## CuTh2 (space group I4/mcm, No. 140)
r2SCAN+rVV10 results
volume per atom: 25.0 Å3/atom
experimental value: volume 26.00 Å³/atom (diffraction)

## Y17InIr6O36 (space group P1), (001) surface
DFT (r2SCAN) results
remark: may be polar
surface energy: 1.34 J/m^2

## (130)-oriented AsS2Sc4 surface (space group Cmcm, No. 63)
DFT (r2SCAN) results
surface energy: 0.90 J/m^2

## double perovskite Ba2MnMoO6, ion: H, by: interstitial, directions: 3
a search for hops corrected in HSE06 (with a learned potential, which alone relaxed some or all structures) results
HSE06 hydrogen interstitial migration energy for three-dimensional diffusion: 0.606 eV